Computed values

When Ag3AsSe4 (P-43m) is calculated with DFT (PBEsol), the G_H is 10.49 GPa, the E_VRH is 29.68 GPa, the elastic stiffness coefficient c11 is 65.38 GPa, the elastic stiffness coefficient c12 is 54.32 GPa, the elastic stiffness coefficient c44 is 16.08 GPa and the Poisson's ratio (Voigt–Reuss–Hill average) is 0.415.
We ran MACE-MPA-0 (machine-learned potential) on Rh2GaAs (Pmc21) and found that its G_H is 51.19 GPa, its E_VRH is 136.4 GPa, its Poisson's ratio (Voigt–Reuss–Hill average) is 0.332, its polycrystalline P-wave velocity is 4.709 km s⁻¹, its polycrystalline shear wave velocity is 2.360 km s⁻¹ and its Debye temperature from elastic constants is 313.9 K.
When Ba9Te2SeC9 (P-62m) is calculated with SevenNet-l3i5 (machine-learned potential), the G_H is 11.05 GPa, the E_VRH is 29.67 GPa, the elastic stiffness coefficient c11 is 56.18 GPa, the elastic stiffness coefficient c12 is 45.17 GPa, the elastic stiffness coefficient c13 is 8.76 GPa and the elastic stiffness coefficient c33 is 53.31 GPa.
We ran PET-MAD-S 1.6 (machine-learned potential) on CaHgGe (P63mc) and found that its G_H is 28.60 GPa, its E_VRH is 72.94 GPa, its relative energy vs. the P63/mmc polymorph is -22.23 meV atom⁻¹, its Poisson's ratio (Voigt–Reuss–Hill average) is 0.275, its polycrystalline P-wave velocity is 3.522 km s⁻¹ and its polycrystalline shear wave velocity is 1.961 km s⁻¹.
When AlB2-type TaB2 (P6/mmm) is calculated with DFT (PBEsol) (remark: doubtful), the G_H is 212.8 GPa, the E_VRH is 522.6 GPa, the elastic stiffness coefficient c13 is 212.7 GPa, the Poisson's ratio (Voigt–Reuss–Hill average) is 0.228, the polycrystalline P-wave velocity is 6.980 km s⁻¹ and the polycrystalline shear wave velocity is 4.145 km s⁻¹. When TaB2 (P6/mmm) is measured, the shear modulus is 228 GPa (powder) and the Young's modulus is 550 GPa.
We ran PET-OMat-S (machine-learned potential) on Hf4Fe4Cu2Rh2AlIn3 (Fmm2) (remark: not the ground state) and found that its G_H is 66.61 GPa, its E_VRH is 173.2 GPa, its Poisson's ratio (Voigt–Reuss–Hill average) is 0.300, its polycrystalline P-wave velocity is 4.627 km s⁻¹, its polycrystalline shear wave velocity is 2.472 km s⁻¹ and its Debye temperature from elastic constants is 328.8 K.
When Zr3Ni4 (I4/mmm) is calculated with EAM (force field) (remark: doubtful: it relaxed to a cell whose proportions differ from the given one's by over 8%), the G_H is 50.29 GPa, the E_VRH is 133.5 GPa, the elastic stiffness coefficient c11 is 163.1 GPa, the elastic stiffness coefficient c12 is 115.0 GPa, the elastic stiffness coefficient c13 is 107.2 GPa and the elastic stiffness coefficient c33 is 176.6 GPa.
When Zr5Cd2C3 (R-3m) is calculated with PET-MAD-S 1.6 (machine-learned potential), the G_H is 44.46 GPa, the E_VRH is 117.9 GPa, the elastic stiffness coefficient c11 is 228.9 GPa, the elastic stiffness coefficient c12 is 70.26 GPa, the elastic stiffness coefficient c13 is 55.46 GPa and the elastic stiffness coefficient c33 is 199.0 GPa.
We ran DFT (r2SCAN) on SrCaNI (R-3m) and found that its G_H is 30.94 GPa, its E_VRH is 77.02 GPa, its elastic stiffness coefficient c11 is 99.62 GPa, its elastic stiffness coefficient c12 is 34.68 GPa and its elastic stiffness coefficient c13 is 23.30 GPa.
When Mn3Co2 (C2/c) is calculated with MACE-MPA-0 (machine-learned potential), the G_H is 95.68 GPa, the E_VRH is 244.6 GPa, the Poisson's ratio (Voigt–Reuss–Hill average) is 0.278, the polycrystalline P-wave velocity is 5.918 km s⁻¹, the polycrystalline shear wave velocity is 3.281 km s⁻¹ and the Debye temperature from elastic constants is 495.9 K.
When ST12 carbon is calculated with SevenNet-0 (machine-learned potential), the G_H is 395.6 GPa, the E_VRH is 949.9 GPa, the elastic stiffness coefficient c11 is 1130 GPa, the elastic stiffness coefficient c12 is 225.6 GPa, the elastic stiffness coefficient c13 is 296.4 GPa and the elastic stiffness coefficient c33 is 880.4 GPa. Experiment gives C (diamond, Fd-3m) a shear modulus of 520 GPa and a Young's modulus of 1200 GPa (approximate value).
We ran DFT (r2SCAN) on Ru2CoSi (F-43m) (remark: doubtful: the cell is unstable against strain in DFT) and found that its G_H is 66.43 GPa, its E_VRH is 182.0 GPa, its elastic stiffness coefficient c11 is 280.9 GPa, its elastic stiffness coefficient c12 is 209.0 GPa, its elastic stiffness coefficient c44 is 100.1 GPa and its Poisson's ratio (Voigt–Reuss–Hill average) is 0.370.
When LuWN3 (C2/m) is calculated with MACE-MPA-0 (machine-learned potential) (remark: doubtful: it relaxed to a cell whose proportions differ from the given one's by over 8%), the G_H is 57.30 GPa, the E_VRH is 151.4 GPa, the Poisson's ratio (Voigt–Reuss–Hill average) is 0.321, the polycrystalline P-wave velocity is 4.816 km s⁻¹, the polycrystalline shear wave velocity is 2.471 km s⁻¹ and the Debye temperature from elastic constants is 340.4 K.
When WPd4 (I4/m) is calculated with EAM (force field), the G_H is 35.33 GPa, the E_VRH is 98.69 GPa, the elastic stiffness coefficient c11 is 197.1 GPa, the elastic stiffness coefficient c12 is 135.5 GPa, the elastic stiffness coefficient c13 is 147.6 GPa and the elastic stiffness coefficient c33 is 177.7 GPa.
When Au3Mg4 (I4/mmm) is calculated with PET-OMat-S (machine-learned potential), the G_H is 23.33 GPa, the E_VRH is 62.40 GPa, the Poisson's ratio (Voigt–Reuss–Hill average) is 0.337, the polycrystalline P-wave velocity is 3.290 km s⁻¹, the polycrystalline shear wave velocity is 1.631 km s⁻¹ and the Debye temperature from elastic constants is 205.7 K.
When ordered MgS0.6Te0.4 (Immm) is calculated with DFT (PBEsol), the G_H is 42.03 GPa, the E_VRH is 103.1 GPa, the Poisson's ratio (Voigt–Reuss–Hill average) is 0.227, the polycrystalline P-wave velocity is 5.599 km s⁻¹ and the polycrystalline shear wave velocity is 3.328 km s⁻¹.